| Formula | Symmetry | System | experiment | Method | Remark | Volume [Å³ per atom] |
|---|---|---|---|---|---|---|
| Ga<sub>4</sub>As<sub>3</sub>Sb | No. 115 | - | - | PET-OMAD-S (machine-learned potential) | - | 24 |
| C<sub>15</sub>Bi<sub>2</sub>O<sub>15</sub>W<sub>3</sub> | No. 2 | at 0.5 GPa | C15Bi2O15W3 (P-1) at ambient pressure: volume 17.61 Å³/atom (diffraction) | vdW-DF3-opt2 | doubtful: the cell isn't fully relaxed | 16 |
| SrCo<sub>4</sub>P<sub>3</sub> | No. 123 | - | - | PET-OMat-S (machine-learned potential) | - | 14 |
| Pd<sub>6</sub>Si | No. 123 | - | - | HSE06 | - | 15 |
| MgLa2CrO6 | R-3 | - | - | PBEsol | - | 12 |
| MgHgGe<sub>2</sub>As<sub>4</sub> | No. 82 | - | - | r2SCAN | - | 25 |
| HfSn2 | Cmcm | - | - | r²SCAN-L | - | 23 |
| IrTeF | No. 156 | - | - | r²SCAN+rVV10 | - | 19 |
| wurtz-kesterite Ag<sub>2</sub>ZnSiS<sub>4</sub> | - | at 6 GPa | - | PET-MAD-S 1.6 (machine-learned potential) | - | 19 |
| Mn<sub>2</sub>Hg<sub>5</sub>Ga | No. 55 | - | - | HSE06 | not the ground state | 22 |
| SrAu<sub>2</sub>Al<sub>2</sub> | No. 129 | - | - | r²SCAN+SOC | - | 21 |
| D022 NbAl<sub>3</sub> | - | (110) biaxial strain, ε = -1% | - | HISS | - | 15 |